First-principles data

We ran SOGGA on RaSrSe$_2$ [R-3m, no. 166] and found that its bulk modulus is 41 GPa.
We ran PBEsol on ZnCdInPN$_4$ [Pc, no. 7] and found that its formation energy is -0.26 eV per atom.
When PtAu2 [I4/mmm] is calculated with SCAN, the density of states within about 0.2 eV of the Fermi level is 0.383 states/eV per atom and the mean Fermi velocity is 8.997 10⁵ m/s.
We ran HISS on NbRu2In [Fm-3m] (remark: doubtful) and found that its calculated smallest direct gap is 1.034 eV.
When AgZnGe [F-43m] is calculated with PBEsol, the formation energy is 0.15 eV per atom.
When Cs$_2$KLa$_3$Te$_6$ [C2/m, no. 12] is calculated with r2SCAN, the mean distance from Te to its 3 nearest neighbours is 3.263 Å.
When AgCuAl2Te4 [I-4] is calculated with LDA (VWN), the calculated smallest direct gap is 0.911 eV.
When ZnAlCl$_4$ [P-1, no. 2] is calculated with r²SCAN+D3(BJ), the electron effective mass is 0.73 electron masses.
We ran r2SCAN on HgZn4Te5 [I-4m2] (+3.6% shear strain between [100] and [001]) and found that its energy relative to the unstrained cell is 3.566 meV/atom and its shear stress is 1.063 GPa.
We ran MACE-MPA-0 (machine-learned potential) on LaYO$_2$ [R-3m, no. 166] and found that its volume is 21.2 Å³ per atom.
When TlHHfF$_6$ [P1, no. 1] is calculated with LDA, the calculated band gap is 5.49 eV.
We ran HSE06 on CaPd2AsP3 [Imm2] and found that its volume is 19.8 Å³ per atom.
We ran PET-OMat-S (machine-learned potential) on Hf$_4$LiCu [Cmmm, no. 65] and found that its shear modulus (Hill average) is 41.04 GPa, its Young's modulus (Hill average) is 106.2 GPa, its Poisson's ratio (Hill average) is 0.294, its longitudinal speed of sound in a polycrystal is 3.530 km/s, its transverse speed of sound in a polycrystal is 1.908 km/s and its elastic Debye temperature is 236.5 K.
When MgSe [F-43m, no. 216] (same cell size and shape as MgPo) is calculated with r2SCAN, the static dielectric constant is 12.2.
We ran PET-OMAD-S (machine-learned potential) on NaHTe [C2, no. 5] and found that its shear modulus (Hill average) is 2.20 GPa, its Young's modulus (Hill average) is 6.11 GPa, its Poisson's ratio (Hill average) is 0.386, its longitudinal speed of sound in a polycrystal is 2.051 km/s, its transverse speed of sound in a polycrystal is 0.883 km/s and its elastic Debye temperature is 95.92 K.
When Ag (Fm-3m) is measured, the shear modulus is 29 GPa (polycrystal, cast block, average over directions, torsion). When Ag (fcc, Fm-3m) is measured, the Young's modulus is 76 GPa (293 K). When hcp Ag [P63/mmc] is calculated with PBEsol, the density of states within about 0.2 eV of the Fermi level is 0.289 states/eV per atom, the mean Fermi velocity is 12.89 10⁵ m/s, the shear modulus (Hill average) is 35.57 GPa, the Young's modulus (Hill average) is 96.90 GPa, the elastic constant C11 is 165.6 GPa and the elastic constant C12 is 101.7 GPa.
When ordered PdNi$_2$Zn$_{0.5}$Cd$_{2.5}$ [I4/mmm, no. 139] is calculated with HSE06, the volume is 15.1 Å³ per atom.
In experiments on Si3N4 (P63/m), the volume is 10.39 Å³/atom (150 K, diffraction). When cubic Si$_3$N$_4$ is calculated with GFN1-xTB (tight binding), the volume is 9.0 Å³ per atom.
We ran MGGAC on GaSb$_2$BP$_4$ [Pm, no. 6] and found that its hole mass (harmonic mean over directions) is 0.836 m_e.
We ran LDA on SnGeSi$_4$ [P3m1, no. 156] (ε_[0001] = -1.6%, uniaxial) and found that its volume is 21.7 Å³ per atom.
We ran r2SCAN on ZnTaPt$_2$ [Pmm2, no. 25] and found that its density of states within about 0.2 eV of the Fermi level is 0.534 states/eV per atom, its mean Fermi velocity is 5.026 10⁵ m/s, its Drude plasma energy (mean over directions) is 5.351 eV and its resistivity times mean free path, ρλ (mean over directions) is 10.03 10⁻¹⁶ Ω m².
We ran SOGGA on Zr$_4$PdZn [P4/mmm, no. 123] and found that its density of states within about 0.2 eV of the Fermi level is 0.673 states/eV per atom.
When Mg2ZnS3 [P63/mcm] is calculated with r2SCAN, the calculated band gap is 2.73 eV.
As measured, TeO2 (amorphous) has an optical gap of 3.44 eV. We ran TASK on TeO$_2$ [C2, no. 5] and found that its calculated band gap is 3.85 eV.